We ran PBEsol on SmNiRuGe2 (I-4m2) and found that its mean atomic volume is 17.0 Å^3/atom.
When GaAlCuLiSe$_4$ (Aem2) is calculated with PET-OMAD-S (machine-learned potential), the mean atomic volume is 21.9 Å^3/atom.
When CdSiN2 (I-42d) (+2.4% biaxial strain in the (001) plane) is calculated with r²SCAN, the mean atomic volume is 12.0 Å^3/atom.
We ran PBEsol on Zn$_4$FeMn (Immm) and found that its mean atomic volume is 12.9 Å^3/atom.
When Zn$_4$CdS$_2$Se$_3$ (R3m) ((0001) biaxial strain, ε = +1.2%) is calculated with Stillinger-Weber (force field), the mean atomic volume is 23.0 Å^3/atom.
When PbInSb (Cm) is calculated with PET-MAD-S 1.6 (machine-learned potential), the mean atomic volume is 29.9 Å^3/atom.
When C$_8$H$_4$Cl$_2$N$_2$ (C2/c) (under an applied pressure of 2 GPa) is calculated with MACE-MPA-0+D3(BJ) (machine-learned potential) (remark: doubtful: it relaxed to a cell whose proportions differ from the given one's by over 8%), the mean atomic volume is 11.5 Å^3/atom. Measurements on C8H4Cl2N2 (C2/c) at ambient pressure find a volume of 12.25 Å³/atom (120 K, diffraction).
When SmCo3B2 (P6/mmm) (-1.2% uniaxial strain along [0001]) is calculated with PBEsol, the mean atomic volume is 10.6 Å^3/atom. When unstrained SmCo3B2 (P6/mmm) is measured, the volume is 11.29 Å³/atom (diffraction).
We ran rVV10 on MnPt$_2$Fe (Pmmm) (remark: not the ground state) and found that its mean atomic volume is 14.8 Å^3/atom.
When PtNiSi$_2$ (Pmn2$_1$) is calculated with SevenNet-0 (machine-learned potential), the mean atomic volume is 13.8 Å^3/atom.
We ran r²SCAN+rVV10 on SnBaO$_2$ (Pmmn) and found that its mean atomic volume is 23.7 Å^3/atom.
When GaAgGeSe$_4$ (I$\bar{4}$) is calculated with MACE-MPA-0 (machine-learned potential), the mean atomic volume is 26.3 Å^3/atom.
When ZnCd$_2$PbSe$_4$ (P1) (ordered P1 structure with 58% unlike-atom pairs) is calculated with PET-OMat-S+D3(BJ) (machine-learned potential), the mean atomic volume is 27.1 Å^3/atom.
When Mn2FeSi (P4/mmm) is calculated with r²SCAN (remark: doubtful: it relaxed to a cell whose proportions differ from the given one's by over 8%), the mean atomic volume is 12.1 Å^3/atom.
When Al$_2$CdGeO$_6$ (P$\bar{3}$m1) is calculated with MACE-MPA-0+D3(BJ) (machine-learned potential), the mean atomic volume is 10.9 Å^3/atom.
We ran HSE06 on ordered CdAs$_{0.75}$P$_{1.25}$ (P1) and found that its mean atomic volume is 25.0 Å^3/atom.
We ran PET-OMAD-S (machine-learned potential) on SnSr$_2$H$_8$ (C2/m) ((001) biaxial strain, ε = -2%) and found that its mean atomic volume is 13.8 Å^3/atom.
We ran B3PW91 on LiSr2AgO4 (P4/mmm) and found that its mean atomic volume is 14.0 Å^3/atom.
When C$_4$H$_9$N$_5$ (C2/c) ((001) biaxial strain, ε = -1.5%) is calculated with r²SCAN+D3(BJ), the mean atomic volume is 8.3 Å^3/atom. Measurements on unstrained C4H9N5 (C2/c) find a volume of 8.69 Å³/atom (150 K, diffraction).
We ran r²SCAN on minium (Pb$_3$O$_4$) (uniaxial strain ε = -3.6% along [110]) and found that its mean atomic volume is 18.4 Å^3/atom. In experiments on unstrained Pb3O4 (P42/mbc), the volume is 18.20 Å³/atom (293 K, diffraction).
When Cu$_{16}$Rh$_4$TiTa$_3$ (P$\bar{4}$3m) (under an applied pressure of 2 GPa) is calculated with SevenNet-l3i5 (machine-learned potential), the mean atomic volume is 12.7 Å^3/atom.
We ran PET-OMAD-S+D3(BJ) (machine-learned potential) on Be$_2$KF$_5$ (C2) and found that its mean atomic volume is 12.7 Å^3/atom.
We ran PET-OMat-S (machine-learned potential) on WB$_4$ (Immm) and found that its mean atomic volume is 8.6 Å^3/atom. Experimentally, WB4 (P63/mmc) has a volume of 7.42 Å³/atom (diffraction).
When Pt$_6$TaSb (P4/mmm) is calculated with r²SCAN, the mean atomic volume is 16.3 Å^3/atom.